## AgF$_6$Sn (space group P$\bar{1}$)
r2SCAN meta-GGA results
formation enthalpy: -2.17 eV/atom

## beta-platinum dioxide
r2SCAN meta-GGA results
calculated band gap: 0.83 eV
observed: PtO2 (P-3m1): band gap 1.3 eV (film, optical)

## F$_6$NbV (space group Fm$\bar{3}$m)
r2SCAN meta-GGA results
shear modulus: 29 GPa
Young's modulus (Y): 79 GPa

## NbO$_4$V (space group I4$_1$md), transition: Curie
r2SCAN+rVV10 fit to orders, Monte Carlo results
Curie temperature from energy mapping: 120 K

## InMgNiPd (space group F$\bar{4}$3m)
r2SCAN meta-GGA results
D$_{calc}$: 8.12 g cm⁻³
cohesion energy: 3.63 eV/atom
N(E$_F$): 0.47 per eV per atom

## O$_{12}$Re$_2$Sr$_4$Zn (space group R$\bar{3}$m)
r2SCAN meta-GGA results
formation enthalpy: -2.49 eV/atom

## half-Heusler lithium zinc nitride
the Wannier-Mott model (on r2SCAN's masses and permittivity) results
remark: by the Wannier-Mott model
calculated excitonic binding energy entering the optical bandgap: 0.03 eV

## tetragonal Heusler FeRh$_2$Sn
GGA-PBE results
magnetization M: 0.98 μ_B/atom
observed: saturation moment per atom 0.925 μB

## MnNiRhSn (space group F$\bar{4}$3m)
r2SCAN meta-GGA results
volume per atom: 14.7 Å³/atom

## CePt5Al2 (space group I4/mmm)
r2SCAN meta-GGA results
formation enthalpy: -1.06 eV/atom

## Co$_4$PSi (space group P4/mmm)
r2SCAN meta-GGA results
magnetization M: 0.00 μ_B/atom

## Ni$_4$SiY (space group Cmmm)
the RPA on formation and cohesion (on PBEsol's orbitals) results
energy of formation from the elements within the RPA: -0.55 eV/atom

## BaFNaS (space group P4/nmm)
r2SCAN meta-GGA results
volume per atom: 22.6 Å³/atom

## KLaFe(CN)$_6$ (potassium lanthanum hexacyanoferrate(II)) (space group P$\bar{3}$1c)
r2SCAN meta-GGA results
volume per atom: 18.3 Å³/atom
observed: volume 18.24 Å³/atom (150 K, diffraction)

## Cl$_3$CrNa (space group C2/c)
r2SCAN+U results
D$_{calc}$: 2.66 g cm⁻³

## Cl$_4$CoCs (space group P$\bar{1}$)
r2SCAN+rVV10 results
formation enthalpy: -1.44 eV/atom